Calculated properties

trigonal gallium aluminum nitride Ga₂AlN₃ [P3̄m1]; HSE03; calculated bandgap: 2.74 eV; vs experiment: Ga2AlN3 (alloy, P63mc): band gap = 4.09 eV (film, photoluminescence peak)
fcc silver, +2% uniaxial strain along [110], other dimensions held; HSE12s; calculated bandgap: 0.00 eV; vs experiment: unstrained Ag (Fm-3m): band gap = 0 eV (a metal, no gap)
CaMg2As2O8 [P-3], on the lattice of CaMg2P2O8; DD-RSH-CAM; calculated bandgap: 8.74 eV
tetragonal potassium bismuth hafnium oxide KBiHf₂O₆ [P4mm]; HSE06; calculated bandgap: 4.56 eV
In3AlAs2Sb2 [P3m1]; TPSS; calculated bandgap: 0.00 eV
PdSnSe3 [C2/m]; LDA; calculated bandgap: 0.47 eV
tetragonal barium iron carbide BaFe₂C₂ [I4/mmm], -1.5% biaxial strain in the (001) plane; HSE06; calculated bandgap: 0.00 eV
trigonal Zr₄S₂Se₅Te [P3m1]; HSE06; calculated bandgap: 0.00 eV
orthorhombic hafnium niobium titanium carbide HfNbTi₂C₄ [Pmm2]; HSE06; calculated bandgap: 0.00 eV
rhombohedral Pb₃ZnS₂Se₂ [R3m]; HSE06; calculated bandgap: 1.05 eV
pyrite-type zinc peroxide, +1% biaxial strain in the (001) plane; RS-DDH; calculated bandgap: 5.36 eV; vs experiment: ZnO2 (Pa-3): band gap = 4.6 eV (nanostructure, optical absorption)
monoclinic HgMgZnS₂Se [Pm]; HSE06; calculated bandgap: 1.31 eV
wurtzite beryllium telluride [P6₃mc]; PBEsol+D3; calculated bandgap: 2.84 eV; vs experiment: BeTe (F-43m): band gap = 2.8 eV (indirect)
orthorhombic BaGa₂SiIn [Fmm2]; HSE06; calculated bandgap: 0.00 eV
trigonal TaMoS₃Te [P3m1]; PBEsol+DMFT; calculated bandgap: 0.00 eV
In7PAs6 [R3m], +2% uniaxial strain along [11-20], other dimensions held; PBEsol; calculated bandgap: 0.00 eV
tetragonal zirconium monosulfide (ZrS) [P4/nmm], -0.8% biaxial strain in the (110) plane; TM; calculated bandgap: 0.00 eV; vs experiment: unstrained ZrS (NaCl type, Fm-3m): band gap = 0 eV (a metal, no gap)
rhombohedral zinc hafnium oxide ZnHfO₃ [R3̄]; r2SCAN+rVV10; calculated bandgap: 4.60 eV
trigonal silver thallium gallium oxide Ag₂TlGaO₄ [P3̄m1]; HSE06 (remark: doubtful); calculated bandgap: 0.83 eV
CsInH4 [F-43m]; SCAN0; calculated bandgap: 6.15 eV
tetragonal Zn₄Cu intermetallic [I4/mmm], on the lattice of Pt4Cu; r²SCAN; calculated bandgap: 0.00 eV
monoclinic PoCl [C2/m]; optPBE-vdW; calculated bandgap: 0.47 eV
cubic AlB₃N₄ [P4̄3m], +3% uniaxial strain along [111], other dimensions held; GLLB-SC; calculated bandgap: 5.78 eV
orthorhombic potassium tantalum niobium oxide K₂TaNbO₆ [Imm2]; HSE06; calculated bandgap: 3.56 eV; vs experiment: KTa0.5Nb0.5O3 (alloy): band gap = 3.6 eV